Calculated properties

* SnO2 (No. 180), in the TiO2 lattice: r2SCANh calculated band gap 3.78 eV; vs observed: unstrained SnO2 (P42/mnm): band gap = 3.6 eV (300 K, optical)
* HfSnO4 (No. 65), +0.8% (100) biaxial strain: GW (G₀W₀@PBE) calculated band gap 3.57 eV
* willemite-II Si3N4 (I-43d), +3% biaxial strain in the (111) plane: r2SCAN calculated band gap 4.07 eV; vs observed: unstrained Si3N4 (amorphous): band gap = 5.0 eV (approximate value)
* stishovite (SiO2) (No. 136): GW (G₀W₀@PBE) calculated band gap 7.77 eV; vs observed: optical gap = 8.75 eV (single crystal, 290 K, optical absorption threshold)
* Cd3ZnSSe3 (Pm), +2.4% biaxial strain in the (001) plane: PBE calculated band gap 0.47 eV
* ordered Hf0.5Ti0.5MoSi4 (No. 6), +1.6% (100) biaxial strain: r2SCAN calculated band gap 0.00 eV
* delafossite CuInO2, +0.75% (0001) biaxial strain: PBE0 calculated band gap 2.23 eV
* Bi2Se3 (Pnma), at 6 GPa: HSE06 calculated band gap 1.11 eV; vs observed: Bi2Se3 (tetradymite, R-3m) at ambient pressure: band gap = 0.27 eV (298 K)
* 211 MAX phase Zr2AlC, at a pressure of 3 GPa: LDA calculated band gap 0.00 eV
* Au2Ge (No. 194): AM05 calculated band gap 0.00 eV
* Cu3Cl2Br (No. 71): PBE calculated band gap 0.16 eV
* ordered CdSe0.5Te0.5 (No. 12): PBEsol calculated band gap 0.00 eV
* IrPt3Ni4Si8 (No. 6), +1.6% uniaxial strain parallel to [100]: SCAN calculated band gap 0.00 eV
* PbHfO3 (No. 87): PBEsol calculated band gap 2.29 eV; vs observed: PbHfO3 (perovskite, Pbam): band gap = 3.4 eV (optical measurement)
* zinc-blende HfC (F-43m): HSE03 (remark: doubtful: the step to a band edge, which was taken from another method's bands, may not hold here) calculated band gap 0.78 eV
* ordered Rb0.75Na0.25MgF3 (No. 229), +2.25% (111) biaxial strain: HSE06@PBE calculated band gap 8.61 eV
* ordered Ta0.5Nb0.5Al3 (No. 12), at a pressure of 4 GPa: LDA calculated band gap 0.00 eV
* ScZn3Ag4 (No. 229): PBE calculated band gap 0.00 eV
* Ag (R-3m), +1.5% uniaxial strain along [1-100]: SCC-DFTB (tight binding) calculated band gap 0.00 eV; vs observed: unstrained Ag (Fm-3m): band gap = 0 eV (a metal, no gap)
* TaNi2 (I4/mmm), at 5 GPa: PBEsol calculated band gap 0.00 eV
* beta-Ge3N4 (P63/m), +2% biaxial strain in the (0001) plane: HSE06@PBE calculated band gap 2.73 eV
* Sb2Se3 (Pnma): PBE+D3(BJ) calculated band gap 0.77 eV; vs observed: band gap = 1.2 eV (orthorhombic)
* NaCl-type AlSb, at a pressure of 0.5 GPa: BLYP+SOC calculated band gap 0.00 eV; vs observed: AlSb (phase not stated) at ambient pressure: band gap = 1.6 eV (indirect, conduction minimum near X)
* InBNP (No. 156): PBE+D4 calculated band gap 0.00 eV
* CaI2, nanosheet: HSE06@PBE calculated band gap 5.19 eV
* Ta2InSnS4 (No. 187): PBEsol calculated band gap 0.00 eV
* GaAlCO (No. 156), +3.6% uniaxial strain parallel to [0001]: PBE+D3(BJ) calculated band gap 0.00 eV
* 4H-ZnS (P63mc): HSE06@PBE calculated band gap 3.17 eV; vs observed: band gap = 3.85 eV (4H)
* orthorhombic perovskite BaTiO3: HSE06 calculated band gap 3.82 eV; vs observed: BaTiO3 (P4mm): band gap = 3.25 eV
* wurtzite CdS (P63mc): r2SCAN0 calculated band gap 3.09 eV; vs observed: band gap = 2.4 eV (295 K)
* ordered NbWS0.5Se3.5 (No. 156), at a pressure of 4 GPa: GFN1-xTB (tight binding) calculated band gap 0.00 eV
* ZnGe2O3, nanosheet: PBE calculated band gap 2.00 eV